DFT results

With PET-MAD-S 1.6+D3(BJ) (machine-learned potential), we obtain for TiSiC2 in R3m a bulk modulus B0 of 188 GPa.
Calculations on TaW3 in Cmmm, orthorhombic with DFT-PBEsol yield a bulk modulus B0 of 292 GPa.
With DFT-PBE, we obtain for LiH in Fm-3m, cubic a bulk modulus B0 of 37 GPa. In the lab, it shows a bulk modulus of 36 GPa (NaCl).
Calculations on MgZnO2 in P-4m2, tetragonal (biaxial ε∥ = +1.6%, (100) plane) with DFT-PBEsol yield a bulk modulus B0 of 123 GPa.
With DFT-PBEsol, we obtain for AlH3 in R-3c, rhombohedral (under 15 GPa pressure) a bulk modulus B0 of 100 GPa. When AlH3 (R-3c) at ambient pressure is measured, the bulk modulus is 40 GPa.
With DFT-PBEsol, we obtain for xenotime-type LuPO4 a bulk modulus B0 of 157 GPa. As measured, it has a bulk modulus of 169.3 GPa (Hill average of elastic constants measured by Brillouin scattering).
With DFT-PBEsol, we obtain for dolomite-type CdMgC2O6 in R-3 a bulk modulus B0 of 109 GPa.
Calculations on TaNbN2 in P-6m2, hexagonal ((1,1) superlattice) with DFT-PBEsol yield a bulk modulus B0 of 350 GPa.
Calculations on TiAgGa2 in P4/mmm with DFT-PBEsol yield a bulk modulus B0 of 121 GPa.
Calculations on ScMg in Pm-3m, cubic (constrained to the ScAg lattice) with DFT-PBEsol yield a bulk modulus B0 of 86 GPa.
With DFT-r2SCAN, we obtain for face-centered cubic Pt a bulk modulus B0 of 273 GPa. As measured, it has a bulk modulus of 276 GPa (fcc).
With PET-OMAD-S (machine-learned potential), we obtain for PdRh3 in Pm-3m, cubic a bulk modulus B0 of 267 GPa.